Computed values

Within HSE12s, a two-dimensional (2D) nanosheet of Ge<sub>3</sub>As<sub>2</sub>P [C2/m, No. 12] (1 monolayer) is found to have a theoretical min. direct gap of 2.392 eV and a m<sub>h</sub>* (harmonic average over directions) of 1.188 m_e.
A (11-20)-oriented surface of IrRbTe<sub>2</sub> [R-3m, No. 166] (10.3 Å thick) was studied in TASK, where its theoretical min. direct gap equals 0.685 eV.
Within LDA, a (100)-oriented surface of MgCs<sub>2</sub>Cl<sub>4</sub> [I4/mmm, No. 139] (5.1 Å thick) is found to have a theoretical min. direct gap of 5.188 eV.
The (11-20) surface of Hg3S2Se [P3m1] (6.3 Å film) was studied in PBEsol, where its theoretical min. direct gap equals 0.791 eV.
A (100)-oriented surface of ordered Mg<sub>0.25</sub>Zn<sub>0.75</sub>O [I4/mmm, No. 139] (4.3 Å thick) was studied in HSE06, where its theoretical min. direct gap equals 3.396 eV. Experiment gives Mg0.25Zn0.75O (alloy, wurtzite, P63mc) a band gap of 3.8 eV (film, 300 K, optical absorption).
The (110) surface of MgLa2O4 [Cmce] (12.5 Å film) was studied in v2-sregTM, where its theoretical min. direct gap equals 3.366 eV.
A (001)-oriented surface of GeO<sub>2</sub> [C2/m, No. 12] (10.5 Å thick) was studied in r2SCAN+rVV10, where its theoretical min. direct gap equals 3.435 eV. Experimentally, bulk GeO2 (rutile, P42/mnm) has a band gap of 4.68 eV (10 K, optical absorption).
A (110)-oriented surface of AlGaNAs [P222<sub>1</sub>, No. 17] (7.1 Å thick) was studied in PBEsol, where its theoretical min. direct gap equals 0.981 eV.
ordered AlAs<sub>0.5</sub>Sb<sub>0.5</sub> [P3m1, No. 156] was studied in PBEsol, where its theoretical min. direct gap equals 0.472 eV.
Within HSE06, a (010)-oriented surface of Pb<sub>3</sub>S<sub>2</sub>Se [P2<sub>1</sub>/m, No. 11] (6.0 Å thick) is found to have a theoretical min. direct gap of 2.145 eV.
A (11-20)-oriented surface of KTe [P6<sub>3</sub>/mmc, No. 194] (8.3 Å thick) was studied in HSE12, where its theoretical min. direct gap equals 1.844 eV.
The (001) surface of CsO4Br [I41/amd] (18.5 Å film) was studied in HSE06, where its theoretical min. direct gap equals 5.867 eV.
A (100)-oriented surface of Ba<sub>3</sub>SiCl<sub>2</sub> [Immm, No. 71] (4.7 Å thick) was studied in HSEsol, where its theoretical min. direct gap equals 0.555 eV.
Within HSE06, a (001)-oriented surface of RbPO<sub>3</sub> [P2<sub>1</sub>/c, No. 14] (12.0 Å thick) is found to have a theoretical min. direct gap of 6.463 eV.
A (11-20)-oriented surface of Zr<sub>2</sub>NaAsTe<sub>2</sub> [R-3m, No. 166] (4.0 Å thick) was studied in HSE06, where its theoretical min. direct gap equals 0.340 eV.
Within HSEsol, a (010)-oriented surface of SnSi<sub>6</sub>C [Cm, No. 8] (5.5 Å thick) is found to have a theoretical min. direct gap of 0.441 eV.
Sr<sub>3</sub>SeTe<sub>2</sub> [Immm, No. 71] was studied in HSE06, where its theoretical min. direct gap equals 3.099 eV.
Within PBEsol, a (100)-oriented surface of ordered ZnS<sub>0.25</sub>Te<sub>0.75</sub> [I-42m, No. 121] (5.9 Å thick) is found to have a theoretical min. direct gap of 1.251 eV.
A two-dimensional (2D) nanosheet of In<sub>2</sub>SiS<sub>3</sub> [P-1, No. 2] (1 monolayer) was studied in HSE06, where its theoretical min. direct gap equals 3.016 eV and its m<sub>h</sub>* (harmonic average over directions) equals 1.923 m_e.
A (11-20)-oriented surface of ScYCSe [R3m, No. 160] (3.6 Å thick) was studied in GW (G0W0 from r2SCAN), where its theoretical min. direct gap equals 2.458 eV.
Within HSE06, the (100) surface of AgAlTe2 [Pmn21] (8.8 Å film) is found to have a theoretical min. direct gap of 2.225 eV. Measurements on bulk AgAlTe2 (chalcopyrite, I-42d) find a band gap of 2.27 eV (300 K).
A (110)-oriented surface of Cs<sub>5</sub>HBr<sub>4</sub> [I4/mmm, No. 139] (10.7 Å thick) was studied in HSE06, where its theoretical min. direct gap equals 3.576 eV.
A (100)-oriented surface of Rh<sub>2</sub>O<sub>3</sub>(II) (7.2 Å thick) was studied in r2SCAN+SOC, where its theoretical min. direct gap equals 0.699 eV. In the lab, bulk Rh2O3 (III, Pbca) shows a band gap of 1.2 eV.
Within HSE06, a (001)-oriented surface of orthorhombic TlO<sub>4</sub>Cl [Pnma, No. 62] (3.7 Å thick) is found to have a theoretical min. direct gap of 5.924 eV.
A (11-20)-oriented surface of TlKI<sub>2</sub> [R-3m, No. 166] (7.4 Å thick) was studied in HSE06, where its theoretical min. direct gap equals 3.254 eV.
Within HSE06, a (100)-oriented surface of CuScSSe [C2/m, No. 12] (18.6 Å thick) is found to have a theoretical min. direct gap of 1.730 eV.
ordered Zr<sub>0.5</sub>Ti<sub>0.5</sub>O<sub>2</sub> [P-42<sub>1</sub>m, No. 113] was studied in rSCAN, where its theoretical min. direct gap equals 2.838 eV. When Zr0.5Ti0.5O2 (alloy, Pbcn) is measured, the band gap is 3.65 eV (diffuse reflectance at room temperature).
Within PBEsol, a (100)-oriented film of Na<sub>3</sub>H<sub>2</sub>I (film thickness ~9 Å, plane indexed on the ordered lattice, K replacing the outermost Na atoms) is found to have a theoretical min. direct gap of 3.178 eV.
Within HSE06, a (10-11)-oriented surface of Bi<sub>2</sub>Zn<sub>2</sub>Ca [P-3m1, No. 164] (7.0 Å thick) is found to have a theoretical min. direct gap of 0.918 eV.
Within PBEsol, Ga2Al3As3Sb2 [Imm2] is found to have a theoretical min. direct gap of 0.667 eV.
Within HSE06, the (010) surface of Cu2HfS3 [P21/m] (7.3 Å film) is found to have a theoretical min. direct gap of 2.302 eV.
A (010)-oriented surface of WYN<sub>3</sub> [C2/m, No. 12] (7.1 Å thick) was studied in MS-PBEl, where its theoretical min. direct gap equals 1.158 eV.